Simulation summary

r2SCAN+rVV10 gives C14H9BrO3S (space group P21) a 3p orbital population per S atom (occupied states) of 3.6, a band center ε_3p − E_VBM of occupied S states of -3.55 eV, a 4p orbital population per Br atom (occupied states) of 5.0 and a band center ε_4p − E_VBM of occupied Br states of -2.99 eV. DFT (r2SCAN) gives SrNiGeN (space group P4/nmm) (remark: metallic, and in good metals electrons carry most of the heat) a Wiedemann–Franz electronic thermal conductivity at 300 K of 17 W/m·K, a bulk/shear modulus ratio of 2.15, a longitudinal sound velocity vL of 5.32 km/s, a shear wave velocity of 2.85 km/s, an average elastic wave velocity vm of 3.19 km/s, a Debye temperature TD of 374 K and a theoretical minimum κL of 0.96 W/m·K. r2SCAN+rVV10 gives Rb2AcUTe4 (space group P2/m) a volume of 41 Å^3/atom. DFT (r2SCAN) gives CaAg2US4 (space group Cm) a magnetization of 0.13 T. Measurements on SrRuO3 (Pnma) find a volume of 12.08 Å³/atom (diffraction). DFT (r2SCAN) gives SrRuO3 (space group Cm) a volume of 13 Å^3/atom. DFT (r2SCAN) gives CaSc2S3 (space group P-3m1) a λ_dip (reflectance) of 430 nm and a dip reflectance of 5 %. DFT (r2SCAN) predicts that ordered Mn2Ga0.5Al2.5 (space group C2/m) has a 3p orbital population per Al atom (occupied states) of 2.3 and a centroid of the occupied Al 3p PDOS (EF = 0) of -3.50 eV. DFT (r2SCAN) predicts that Zr2RhAl3 (space group P63/mmc) has a mean Bader charge on zirconium atoms of 1.18 e, a mean Bader charge on rhodium atoms of -3.43 e and a mean Bader charge on aluminum atoms of 0.35 e. r2SCAN+rVV10 predicts that HgInAlTe4 (space group I-4) has an enthalpy of formation of -0.4 eV per atom. r2SCAN+rVV10 predicts that Sr(SH)2·2H2O (space group C2/m) has a principal EFG component Vzz at the Sr site of 3.68 ×10²¹ V/m², a Sr quadrupolar asymmetry parameter ηQ of 0.87, an absolute value of the nuclear quadrupole coupling constant of strontium of 27.2 MHz, a highest pure quadrupole resonance frequency of strontium of 4.23 MHz, a principal EFG component Vzz at the O site of -14.5 ×10²¹ V/m² and an O quadrupolar asymmetry parameter ηQ of 0.74. DFT (r2SCAN) gives Ba7Sr6 (space group Cm) an energy above the convex hull of 92 meV per atom, an E_coh per atom of 1.85 eV per atom and a D_calc of 2.99 g/cm3. DFT (r2SCAN) gives Y2MgPdO6 (space group R-3) a volume of 12 Å^3/atom.